## NaAgP₂S₆ (#1)
HSE06 results
calculated least direct gap: 3.39 eV
density: 2.69 g/cm³
energy above competing phases: 20 meV/atom

## LiMgBN₂ (#119)
r2SCANh results
calculated least direct gap: 4.57 eV
density: 1.86 g/cm³
energy above competing phases: -16 meV/atom
experimental value: LiMgBN2 (tetragonal): density 1.81 g/cm³ (X-ray density)

## TlInS₂ (thallium indium disulfide) (#119)
HSEsol results
calculated least direct gap: 2.40 eV
calculated band gap with spin-orbit coupling: 1.84 eV
density: 6.29 g/cm³
energy above competing phases: 37 meV/atom
experimental value: TlInS2 (layered, C2/c): smallest direct gap 2.58 eV (10 K, absorption and reflection spectroscopy), band gap 2.28 eV (fundamental absorption edge)

## NiFe₂VO₆ (#5)
r²SCAN results
calculated least direct gap: 0.75 eV

## CuHf₂N₃ (#166)
HSE06 results
calculated least direct gap: 2.65 eV

## YAlB₂O₆ (#15)
HSE06 results
calculated least direct gap: 7.83 eV

## ScZn₃P₃ (#160)
HSE06 results
calculated least direct gap: 1.32 eV

## Ra₂AcSbO₆ (#87)
r2SCANh results
calculated least direct gap: 5.19 eV
density: 8.66 g/cm³
energy above competing phases: -69 meV/atom

## Ba(BF₄)₂ (barium tetrafluoroborate) (#12)
HSE06 results
calculated least direct gap: 10.65 eV

## Li₂CoBr₂Cl₂ (#65)
HSE06 results
calculated least direct gap: 3.66 eV
density: 3.42 g/cm³

## K₃Au₃BiSb (#160)
HSE06 results
calculated least direct gap: 1.48 eV

## TlCrF₄ (#15)
r2SCAN+U results
calculated least direct gap: 3.22 eV

## LuHfO₃F (#2)
HSE06 results
calculated least direct gap: 6.44 eV
density: 9.38 g/cm³
energy above competing phases: 47 meV/atom

## FeCrF6 (P21/c)
r2SCAN+U results
calculated least direct gap: 2.63 eV

## AsF₅ (arsenic pentafluoride) (#59)
r2SCAN+D4 results
calculated least direct gap: 6.02 eV

## Cs₂AlH₃ (#186)
HSEsol results
calculated least direct gap: 2.15 eV
density: 3.15 g/cm³
energy above competing phases: 37 meV/atom